| formula | space group | case | theory | remark | ionisation energy [eV] | expt. |
|---|---|---|---|---|---|---|
| 3R-MoS2 | R3m, no. 160 | two-dimensional crystal, 2-layer | HSE06@PBE | doubtful | 5.61 | MoS2 (2H monolayer, P63/mmc): ionisation energy 6.02 eV (monolayer, UPS) |
| GaNbO4 | Cmmm | (010) surface, 10.0 Å film | PBEsol | - | 7.24 | - |
| monoclinic GaAl3N4 | Cm, no. 8 | (010) surface, film thickness 4.7 Å | PBE | - | 5.38 | - |
| trigonal MgCdSe2 | P3m1, no. 156 | (11-20) surface, film thickness 6.5 Å | HSE06@PBE | - | 6.57 | - |
| InGaSe2 | - | neutral In-on-Ga antisite in a sheet, 48-atom cell | HSE03 | doubtful | 5.62 | - |
| cubic ZnO | F-43m, no. 216 | (110) surface, film thickness 11.3 Å | r2SCAN | - | 6.10 | ZnO (P63mc): ionisation energy 7.3 eV (n-type, depends on adsorbed gases) |
| chalcopyrite CuGaSe2 | I-42d, no. 122 | (110) surface, film thickness 8.0 Å | HSE06 | - | 5.88 | - |
| zinc-blende SiSn | - | (110) surface, H-terminated 4.3 Å slab | PBE | - | 5.01 | - |